hcp Fe (space group P63/mmc), +0.5% biaxial strain in the (0001) plane
functional: MEAM (force field)
volume per atom: 11.8 Å³ per atom
measured: unstrained Fe (Im-3m): volume 11.76 Å³/atom (298 K, diffraction)

Ba2HfO6Zr (space group P4/mmm, tetragonal), +1.5% uniaxial strain along [001]
functional: GGA-PBEsol
lowest optical-branch frequency at the BZ center (negative for an imaginary mode): 83.31 cm⁻¹
direction-averaged optical dielectric constant: 4.836